In the lab, WMoS4 (alloy, P63/mmc) shows a band gap of 1.4 eV (photoluminescence at ambient conditions).
Q: What does LDA give for WMoS4 (P-6m2, no. 187)?
A: The computed band gap is 0.7 eV.

Task: estimate the PBE result for Ruddlesden-Popper Sr2HfO4 (I4/mmm, no. 139).
Answer: computed band gap 3.7 eV

In experiments on unstrained RbZn4As3 (P4/mmm), the band gap is 0.58 eV (polycrystal, Arrhenius fit of intrinsic resistivity above 595 K).
Task: estimate the PBE result for RbZn4As3 (P4/mmm, no. 123) (biaxially strained by -1.5% in the (001) plane) (remark: doubtful: the gap is so narrow that the bands may be crossed or inverted).
Answer: computed band gap 0.1 eV

When unstrained ZnSe (sphalerite, F-43m) is measured, the band gap is 2.58 eV (at Γ).
Q: What does HSE06@PBE give for ZnSe (P63mc) (on the lattice of ZnS)?
A: The computed band gap is 3.2 eV.

Experimentally, unstrained BaTiO3 (P4mm) has a band gap of 3.2 eV.
Q: What does GW (G0W0@PBE) give for tetragonal perovskite barium titanate (biaxially strained by +1% in the (001) plane)?
A: The computed band gap is 3.2 eV.

Task: estimate the PBEsol result for Ta4N5 (I4/m, no. 87) (biaxially strained by -2% in the (110) plane).
Answer: computed band gap 0.0 eV

Q: What does PBE give for MoIrCoNi (Pmmm) (+1.5% shear strain between [100] and [001])?
A: The computed band gap is 0.0 eV.

When MoSSe (P3m1) is measured, the band gap is 1.96 eV (film, 1 layer, 13 K, scanning tunnelling spectroscopy).
Task: estimate the GW (G0W0@PBE) result for MoSSe (P63mc, no. 186) (remark: doubtful).
Answer: computed band gap 1.0 eV

Task: estimate the PBE result for calcium metasilicate (CaSiO3) (Pnma, no. 62).
Answer: computed band gap 4.6 eV

When SiO2 (amorphous, fused silica) is measured, the band gap is 9.0 eV (298 K).
Task: estimate the PBE result for orthorhombic tridymite (silica) (C2221, no. 20).
Answer: computed band gap 5.5 eV

Q: What does PBE+D3(BJ) give for Cd3Hg2S2Te3 (Cm, no. 8) (+3% biaxial (001) strain at constant perpendicular cell length)?
A: The computed band gap is 0.0 eV.

Q: What does PBE+D3(BJ) give for HfGeS3Se (P3m1, no. 156)?
A: The computed band gap is 0.0 eV.

Task: estimate the PBEsol result for WTiSi2 (R-3m, no. 166).
Answer: computed band gap 0.0 eV

Task: estimate the LDA result for WMo3Se8 (Pmm2, no. 25).
Answer: computed band gap 0.8 eV

Q: What does r²SCAN give for MgZn5O6 (Cm, no. 8)?
A: The computed band gap is 1.5 eV.

Task: estimate the RPBE result for Na6AsPO8 (P23, no. 195).
Answer: computed band gap 3.8 eV

Q: What does PBE give for SnSTe (R3m) (on the lattice of WSTe)?
A: The computed band gap is 0.0 eV.

Q: What does PBE give for cadmium tin nitride (CdSnN2) (R3m, no. 160) (in the ZnSnN2 lattice)?
A: The computed band gap is 0.0 eV.

Q: What does PBEsol give for Nb4AsP3 (Cc) (Cc order with 38% unlike pairs)?
A: The computed band gap is 0.0 eV.

Task: estimate the PBE result for Pb2BiTaO6 (Fm-3m, no. 225).
Answer: computed band gap 0.7 eV

Task: estimate the RPBE result for BaIr2B2 (I4/mmm, no. 139).
Answer: computed band gap 0.0 eV

Q: What does HSE06@PBE give for alpha-CsPbI3 (Pm-3m)?
A: The computed band gap is 2.0 eV.

Q: What does PBE+D3 give for Al5NP4 (Imm2, no. 44) (-0.8% [010] uniaxial strain)?
A: The computed band gap is 0.6 eV.

Experiment gives unstrained NbS2 (P63/mmc) a band gap of 0 eV (a metal, no gap).
Task: estimate the vdW-DF-cx result for NbS2 (P-3m1) (on the lattice of PtS2).
Answer: computed band gap 0.0 eV